Simulation summary

Task: estimate the OFR2 result for the neutral point defect Ta_Ir in tetragonal MgTaIr₂ intermetallic in P4/mmm, #123 (32-atom cell, from the pure elements).
Answer: E_f 2.16 eV

Q: What does PBEsol give for tetragonal barium terbium palladium oxide BaTb₂PdO₅ in P4/mbm, #127?
A: The volume is 13.7 Å3/atom.
Experimentally, BaTb2PdO5 (P4/mbm) has a volume of 14.06 Å³/atom (diffraction).